Computed values

crystal & space group & method & remark & result & experiment \\
\hline
chalcopyrite AgFeSe$_{2}$ & - & r2SCAN+D3 & - & volume 23.5 Å3/atom & - \\
iodargyrite (AgI) & - & rev-vdW-DF2 & - & shear modulus of a randomly oriented polycrystal 4.42 GPa; isotropic Young's modulus 12.6 GPa; polycrystalline Poisson's ratio ν 0.429; elastic constant C$_{11}$ 35.5 GPa; elastic constant C$_{12}$ 28.0 GPa; elastic constant C$_{13}$ 24.8 GPa & shear modulus = 4.39 GPa (wurtzite, 298 K, Hill average of measured single-crystal constants, ultrasonic pulse), Young's modulus = 12 GPa (β), Poisson's ratio = 0.4 (β), C11 = 29.3 GPa (β, single crystal, 298 K, constant electric field), C12 = 21.3 GPa (β, single crystal, 298 K, constant electric field), C13 = 19.6 GPa (β, single crystal, 298 K, constant electric field) \\
TaCl$_{3}$ & C2/m & AM05 & it relaxed far from the starting structure & volume 36.3 Å3/atom & TaCl3 (Fd-3m): volume = 41.17 Å³/atom (diffraction) \\
YbVO$_{4}$ & I4$_{1}$/amd & HSE06, corrected for spin-orbit coupling & - & calculated bandgap energy 4.27 eV & optical gap = 3.79 eV (at an unstated temperature, by optical absorption, on a single crystal) \\